First-principles data

At the r²SCAN+rVV10 level, YZrF6 (Fm-3m, cubic) (+1% uniaxial strain along [110]) shows a calculated energy band gap of 0.00 eV. According to DFT (r2SCAN), TiHf2CN2 (I4mm) has a mean atomic volume of 11.3 Å³ per atom. According to vdW-DF2, CsNdO2 (R-3m, rhombohedral) (at 4 GPa) has a net magnetization of 0.75 μB/atom. Measurements on LuNiSb (F-43m) find a = 6.226 Å (295 K, powder X-ray diffraction). According to DFT-PBEsol, half-Heusler LuNiSb (F-43m, cubic) has a lattice parameter a of 6.184 Å, a density of 9.983 g/cm³ and a mean nearest-neighbor separation of 2.678 Å. At the DFT-PBEsol level, K2Ca2SbAs (P4mm, tetragonal) shows a min. optical phonon freq. at Γ (imag. as negative) of 46.50 cm-1, an average ε_∞ of 6.121 and a direction-averaged n(0) of 2.474. At the HSE06+D3 level, TiAs2S6 (R3) shows a mean atomic volume of 24.4 Å³ per atom. At the DFT (LDA) level, LaYGaAl (Amm2, orthorhombic) shows a mean atomic volume of 25.0 Å³ per atom. According to DFT (r2SCAN), NbAlCo4 (F-43m) (remark: doubtful; without LO-TO splitting) has a highest optical phonon frequency at Γ of 367 cm-1. According to PET-OMat-S (machine-learned potential), In5Ga2Sb7 (I-4m2, tetragonal) has a mean atomic volume of 34.6 Å³ per atom. According to BEEF-vdW, Pb2SnSe2Te (P3m1) has a formation enthalpy of -0.49 eV/atom. According to DFT (r2SCAN), Ti4IrCu (P4/mmm, tetragonal) (remark: without LO-TO splitting) has a highest optical phonon frequency at Γ of 341 cm-1. According to PBEsol+D4, Cs3OI (Pm-3m, cubic) has a mean atomic volume of 37.9 Å³ per atom. At the hybrid DFT (HSE06) level, Ta2HfSiC4 (P3m1) shows a C33 of 383.2 GPa, a C44 of 38.38 GPa, a Poisson's ratio from the Hill-averaged bulk and shear moduli of 0.346, a longitudinal acoustic velocity (polycrystalline average) of 5.620 km s⁻¹, a polycrystalline transverse sound velocity of 2.724 km s⁻¹ and an elastic Debye temperature θ_D of 382.4 K. At the PET-OMAD-S (machine-learned potential) level, YAgCuSi2 (I-4m2, tetragonal) shows a C44 of 66.90 GPa, a Poisson's ratio from the Hill-averaged bulk and shear moduli of 0.277, a longitudinal acoustic velocity (polycrystalline average) of 5.435 km s⁻¹, a polycrystalline transverse sound velocity of 3.019 km s⁻¹ and an elastic Debye temperature θ_D of 392.5 K. According to DFT-PBEsol, TaW2B6 (R-3m) has a density of electronic states g(E) within roughly 0.2 eV on either side of the Fermi level of 0.303 states/eV per atom. According to mBEEF, InAu2Sb (P1, triclinic) has a density of electronic states g(E) within roughly 0.4 eV on either side of the Fermi level of 0.379 states/eV per atom.